According to PET-OMat-S (machine-learned potential), Cd4Se2STe (Pm) has a GH of 15.41 GPa, an aggregate Young's modulus Y (VRH) of 41.35 GPa, a highest Γ-point phonon frequency of the simulation cell of 244.0 cm^-1, an energy relative to the composition-weighted average of Cd4Se3Te and Cd4S3Te in their Pmm2 forms of 2.557 meV/atom, a Poisson's ratio νH in the Hill approximation of 0.341 and a polycrystalline longitudinal sound velocity of 3.496 km s⁻¹. At the DFT-PBE level, rock-salt ZnO (Fm-3m) shows a GH of 61.07 GPa, an aggregate Young's modulus Y (VRH) of 163.1 GPa, an elastic stiffness coefficient c11 of 217.1 GPa, an elastic stiffness coefficient c12 of 139.6 GPa, an elastic stiffness coefficient c44 of 82.82 GPa and a Poisson's ratio νH in the Hill approximation of 0.336. As measured, ZnO (P63mc) has a shear modulus of 45.6 GPa (polycrystal, 298 K, density 5700 kg/m3, read from graph) and a Poisson's ratio of 0.345 (isotropic average of measured elastic constants). As measured, ZnO (wurtzite, P63mc) has a Young's modulus of 124 GPa (Voigt average from measured single-crystal stiffnesses).